formula & space group & functional & remark & calculated band gap [eV] & lab value \\
\hline
KPrGeSe4 & P21, #4 & HSE06 hybrid DFT & 4f levels left out & 2.6 & - \\
Tl2HgBr4 & Pbam, #55 & DFT (PBEsol) & - & 1.7 & - \\
EuPd2As2 & I4/mmm, #139 & r2SCAN meta-GGA & - & 0.0 & - \\
RbCuZrS3 & P21/m, #11 & HSE06 hybrid DFT & - & 1.3 & RbCuZrS3 (Cmcm): band gap 1.44 eV (diffuse reflectance) \\